First-principles data

Within r²SCAN+rVV10, EuFe$_{2}$PAs (space group I4mm, No. 107) (-2.4% uniaxial strain along [100], other dimensions held) is found to have a net magnetic moment of 2.0 μB per atom.
Within PBE, Hf$_{2}$CoNi$_{2}$Si$_{4}$ (space group Imm2, No. 44) (at 6 GPa) is found to have a volume of 14 Å³ per atom.
WCrO$_{6}$ (space group P4/mmm, No. 123) (at 3 GPa) was studied in PET-MAD-S 1.6 (machine-learned potential), where its volume equals 13 Å³ per atom.
ZnSnAl4O8 (space group C2/m) (-0.75% biaxial strain in the (001) plane) was studied in PBEsol, where its lattice constant a equals 10.01 Å, its lattice constant b equals 5.974 Å, its lattice constant c equals 5.825 Å, its density equals 4.743 g/cm³, its mean distance to the nearest neighbour equals 1.890 Å and its shortest distance from Sn to its first shell of neighbours equals 2.274 Å.
WMoTe$_{4}$ (space group P-6m2, No. 187) (-1.5% biaxial strain in the (0001) plane) was studied in rev-vdW-DF2, where its energy relative to the unstrained cell equals 5.866 meV/atom and its mean in-plane stress, positive in tension equals -2.369 GPa.
Within r2SCAN, Sn$_{2}$GeSi$_{3}$N$_{8}$ (space group Pm, No. 6) (+2.4% uniaxial strain along [001]) (remark: doubtful) is found to have a hole mass (harmonic mean over directions) of 3.878 m_e.
Within SevenNet-0 (machine-learned potential), BAs (space group P6$_{3}$/mmc, No. 194) (remark: doubtful: it includes the strain energy of another functional's geometry) is found to have a formation energy of 0.4 eV per atom.
Within RPBE, Ag2CuSn (space group P-6m2) (on the lattice of Pd2CuSn) is found to have a density of states within about 0.2 eV of the Fermi level of 0.432 states/eV per atom.
NiCu (space group Pm-3m) was studied in PBE (remark: doubtful), where its density of states within about 0.2 eV of the Fermi level equals 1.264 states/eV per atom and its spin polarisation near the Fermi level equals -53.73 %.
Within PBE+D3(BJ), TiF$_{2}$Br$_{2}$ (space group Cmmm, No. 65) (+0.8% biaxial strain in the (010) plane) is found to have a longest distance from Ti to its first shell of neighbours of 1.971 Å and a strain normal to the (010) plane of -0.173 %.
RuNi$_{2}$Si$_{6}$ (space group P-3m1, No. 164) was studied in PBEsol, where its formation energy equals -0.4 eV per atom.
Within PBE, CdIn$_{2}$Se$_{4}$ (space group Aem2, No. 39) (remark: doubtful: it includes the strain energy of another functional's geometry) is found to have a formation energy of -0.6 eV per atom.
TaAs (space group I4$_{1}$md, No. 109) (-0.5% biaxial strain in the (001) plane) was studied in MACE-MPA-0 (machine-learned potential), where its lowest optical phonon at the zone centre (negative if imaginary) equals 113.8 cm⁻¹.
Within r2SCAN, MnFe$_{2}$PtNi$_{8}$ (space group P4mm, No. 99) (remark: doubtful: it includes the strain energy of another functional's geometry) is found to have a formation energy of -0.2 eV per atom.
Within PBEsol, ZrAl (space group P4/mmm, No. 123) is found to have a volume of 19 Å³ per atom.
InLiO (space group P4/mmm, No. 123) (at 10 GPa) was studied in PBEsol, where its volume equals 12 Å³ per atom.
Within LAK, SnCSi6 (space group R3m) (remark: doubtful: it includes the strain energy of another functional's geometry) is found to have a formation energy of 0.3 eV per atom.
CdZnW$_{2}$O$_{8}$ (space group P2, No. 3) was studied in MACE-MPA-0 (machine-learned potential), where its volume equals 12 Å³ per atom.
Li2SrSnS4 (space group I-42m) (+2.4% uniaxial strain along [100]) was studied in PBEsol, where its volume equals 22 Å³ per atom. Experimentally, unstrained Li2SrSnS4 (I-42m) has a volume of 21.94 Å³/atom (296 K, diffraction).
Pd3Fe (space group I4/mmm) was studied in rSCAN, where its density of states within about 0.2 eV of the Fermi level equals 0.543 states/eV per atom, its mean Fermi velocity equals 3.760 10⁵ m/s, its spin polarisation near the Fermi level equals -41.57 % and its largest spin moment on one atom equals 3.480 μB. Experimentally, Pd3Fe (Cu3Au type, Pm-3m) has an ordered moment of 2.7 μB (for Fe).
Within PBEsol, BaPbZr$_{2}$S$_{6}$ (space group P4/mmm, No. 123) is found to have a volume of 24 Å³ per atom.
clinopyroxene CaCoSi$_{2}$O$_{6}$ (spins ferromagnetic) was studied in HSEsol, where its largest spin moment on one atom equals 2.733 μB. When CaCoSi2O6 (C2/c) is measured, the ordered moment is 3.3 μB (for Co, give or take 0.15, by neutron diffraction, on a powder).
Within CHGNet 0.3.0+D3(BJ) (machine-learned potential), MgHgI$_{4}$ (space group P-4m2, No. 115) (-0.75% biaxial strain in the (001) plane) is found to have a volume of 39 Å³ per atom.
Within rigid-ion Morse (force field), Zn$_{2}$SnSiO$_{6}$ (space group R3, No. 146) is found to have a bulk modulus of 159 GPa.